Computed values

* Pb<sub>5</sub>S<sub>6</sub>Sn in P2/m, at a pressure of 3 GPa: DFT-r2SCAN volume per atom 25.1 Å3/atom
* magnesium sulphide in P6<sub>3</sub>mc, initial space group P63mc: DFT-r2SCAN volume per atom 22.7 Å3/atom [expt.: MgS (Fm-3m): volume 17.61 Å³/atom (diffraction)]
* AlBPSb in Pm: PET-OMAD-S (machine-learned potential) volume per atom 18.8 Å3/atom
* B2 CoGa in Pm-3m: DFT-PBEsol volume per atom 11.4 Å3/atom [expt.: volume 11.98 Å³/atom (diffraction)]
* Ba<sub>2</sub>MnO<sub>6</sub>Ta in Fm-3m: DFT-PBEsol volume per atom 13.0 Å3/atom
* IrMnPtTi in Pmmm: DFT-r2SCAN (remark: doubtful) volume per atom 14.6 Å3/atom
* CrPt<sub>3</sub> in I4/mmm: DFT-PBEsol volume per atom 14.4 Å3/atom [expt.: CrPt3 (Pm-3m): volume 14.52 Å³/atom (diffraction)]
* Cd<sub>4</sub>SnTe<sub>5</sub> in R3m: DFT-PBEsol volume per atom 36.1 Å3/atom
* tetragonal CHN in I4mm, at a pressure of 1.5 GPa: r2SCAN+D3(BJ) volume per atom 11.2 Å3/atom
* Tl2WF6 in P-3m1: DFT-PBEsol volume per atom 16.6 Å3/atom
* AlRu<sub>3</sub>SnY in P6<sub>3</sub>/mmc, (0001)-plane biaxial strain: +1.2%: DFT-PBEsol volume per atom 18.1 Å3/atom
* As<sub>2</sub>BaLi<sub>4</sub> in R-3m: DFT-r2SCAN volume per atom 20.6 Å3/atom
* Eu2Co3RuSi4 in C222, +3% uniaxial strain along [010]: DFT-PBEsol volume per atom 15.6 Å3/atom
* C6H18AlCl3N2 in Pnma, ε_[100] = -1%, uniaxial: HSE06+D3 volume per atom 9.9 Å3/atom [expt.: unstrained C6H18AlCl3N2 (Pnma): volume 10.38 Å³/atom (203 K, diffraction)]
* Cs2RuCl5Br in I4mm, -0.75% uniaxial strain along [100]: DFT-r2SCAN volume per atom 30.8 Å3/atom
* GaIr<sub>3</sub>La<sub>2</sub>Si<sub>4</sub> in P-4m2, at a pressure of 1.5 GPa: PET-MAD-S 1.6 (machine-learned potential) volume per atom 17.7 Å3/atom